Computed values

formula  space group  case  experimental value  functional  remark  result
rhombohedral SrMg$_2$Cu  R3m, #160  -  -  HSE  -  theoretical band gap E$_g$ 0.00 eV
rhombohedral Y$_3$N$_2$  R$\bar{3}$m, #166  -  -  r2SCAN+D3(BJ)  -  volume 18.3 Å3/atom
cubic W$_3$Co  Pm$\bar{3}$n, #223  -  -  LDA  -  density of states N(E) averaged over approximately E$_F$ ± 0.4 eV 1.241 states/eV per atom; spin polarization P close to the Fermi level -1.16 %; maximum local spin moment 0.108 μB
A15 V$_3$Pt  Pm$\bar{3}$n, #223  ε$_{biax}$ = +2.4% in the (001) plane  unstrained V3Pt (Pm-3n): volume = 13.95 Å³/atom (diffraction)  CHGNet 0.3.0 (machine-learned potential)  -  volume 14.2 Å3/atom
Si-III  -  ε$_{biax}$ = -2% in the (001) plane  unstrained Si (Ia-3): volume = 18.26 Å³/atom (diffraction)  spline MEAM (force field)  -  volume 17.2 Å3/atom
orthorhombic WVC$_2$  Amm2, #38  -  -  GGA-PBEsol  -  density of states N(E) averaged over approximately E$_F$ ± 0.2 eV 0.712 states/eV per atom; G$_{VRH}$ 205.3 GPa; E$_{VRH}$ 515.3 GPa; Poisson's ratio (Voigt–Reuss–Hill average) 0.255; aggregate compressional wave velocity V$_P$ 7.500 km/s; v$_t$ (polycrystal) 4.303 km/s
orthorhombic Sc$_2$Al$_2$AsS$_3$  Imm2, #44  -  -  HSE12  -  volume 18.4 Å3/atom
Mg2HgZnTeS3  Cm  -  -  GGA-PBEsol  -  ΔH$_f$ -0.83 eV per atom
tetragonal YNbSe$_4$  I4$_1$/a, #88  -  -  r²SCAN  -  hole effective mass (harmonic mean over directions) 0.837 m₀
cubic YMgLa$_2$  Fm$\bar{3}$m, #225  -  -  MACE-MPA-0 (machine-learned potential)  -  ΔH$_f$ 0.01 eV per atom
Rb2AgInCl6  Fm-3m  at the lattice parameters of Rb2AgGaCl6  -  GGA-PBEsol  doubtful  average electronic part of the relative permittivity 4.028; n$_∞$ (orientational average) 2.007
FeNiSi8  Cmmm  -  -  HSE  without LO-TO splitting  highest Γ-point phonon frequency 485 cm-1
YZrSn4  F-43m  -  -  SOGGA11  -  lowest ω$_{opt}$(Γ) (< 0 if imaginary) -66.13 cm-1
hexagonal SrPdTe  P$\bar{6}$m2, #187  -  -  PET-MAD-S 1.6 (machine-learned potential)  -  G$_{VRH}$ 30.26 GPa; E$_{VRH}$ 77.96 GPa; elastic stiffness constant C$_{11}$ 131.4 GPa; elastic stiffness constant C$_{12}$ 69.01 GPa; elastic stiffness constant C$_{13}$ 24.15 GPa; elastic stiffness constant C$_{33}$ 84.77 GPa
orthorhombic In$_4$GaN$_5$  Imm2, #44  -  -  PET-OMat-S (machine-learned potential)  -  incompressibility 126 GPa
monoclinic MoV$_2$N  C2/m, #12  -  -  HISS  -  theoretical band gap E$_g$ 0.00 eV